MoS10Ta2W2, 2D sheet | DFT-HSE06 | calculated VBM–CBM gap: 0.0 eV
GaInN4Sc2 in No. 111 | GW (G0W0 from PBE) | calculated VBM–CBM gap: 2.3 eV
AlN in P-6m2 | B3LYP | calculated VBM–CBM gap: 1.9 eV [observed: AlN (hexagonal): band gap = 6.2 eV (300 K, direct)]
Ca2CuFeO4 in No. 123, under biaxial strain of +3.6% in the (001) plane, other dimensions fixed | PBE+rVV10L | calculated VBM–CBM gap: 0.0 eV
Sr2TiSnO6 in P4/mmm, at 4 GPa | HSE06+D3(BJ)-ATM | calculated VBM–CBM gap: 3.5 eV
ordered Al0.5In0.5N in No. 166, +2.25% strain applied along the [0001] axis | GW (G0W0 from PBEsol) | calculated VBM–CBM gap: 2.9 eV [observed: Al0.5In0.5N (alloy, wurtzite, P63mc): optical gap = 2.56 eV (film, sputtered on sapphire, degenerate n-type 10^20-10^21 cm-3, Burstein-Moss shifted)]
B3 aluminium phosphide | GW (G0W0 from PBE) | calculated VBM–CBM gap: 2.4 eV [observed: band gap = 2.45 eV (300 K)]
BiSbSe3, 2D sheet | HSE06@PBE | calculated VBM–CBM gap: 1.1 eV
indium(II) telluride (InTe) in No. 225, pressure: 4 GPa | WC | calculated VBM–CBM gap: 0.0 eV [observed: InTe (tetragonal TlSe-type, I4/mcm) at ambient pressure: band gap = 0.4 eV (77 K, scanning tunnelling spectroscopy)]
germanium(II) sulfide (GeS), 2D sheet | DFT-PBEsol | calculated VBM–CBM gap: 1.2 eV
ordered Cd0.5Hg0.5S in No. 25, -3% biaxial strain parallel to (100) | PBE0@PBE | calculated VBM–CBM gap: 1.7 eV
K2NbO6Ta in No. 99, +2% biaxial strain parallel to (001) | HSE06@PBE | calculated VBM–CBM gap: 3.3 eV [observed: unstrained KTa0.5Nb0.5O3 (alloy): band gap = 3.6 eV]